{"compound": "TaW4Mo4", "space_group": "I4/mmm", "method": "PET-OMat-S (machine-learned potential)", "mean atomic volume [Å3/atom]": 16.2}
{"compound": "Zr4Ta2NbVGe4", "space_group": "C2/m", "method": "r²SCAN", "mean atomic volume [Å3/atom]": 18.2}
{"compound": "B4P3N", "space_group": "Imm2", "method": "DFT-LDA", "mean atomic volume [Å3/atom]": 13.9}
{"compound": "SrRuO3", "space_group": "P63/mmc", "method": "r²SCAN", "mean atomic volume [Å3/atom]": 12.7, "observed": "SrRuO3 (Pnma): volume = 12.08 Å³/atom (diffraction)"}
{"compound": "Hg2ZnS3", "space_group": "Cmc21", "method": "GGA-PBEsol", "mean atomic volume [Å3/atom]": 23.1}
{"compound": "ordered TiSi1.25Ge0.75", "space_group": "Cm", "method": "SG4", "mean atomic volume [Å3/atom]": 14.5}
{"compound": "TaAgPdCu", "space_group": "P4/nmm", "method": "EAM (force field)", "remark": "doubtful: it relaxed to a cell whose proportions differ from the given one's by over 8%", "mean atomic volume [Å3/atom]": 15.6}
{"compound": "Ag5Pd3", "space_group": "C2/m", "method": "EAM (force field)", "mean atomic volume [Å3/atom]": 16.1}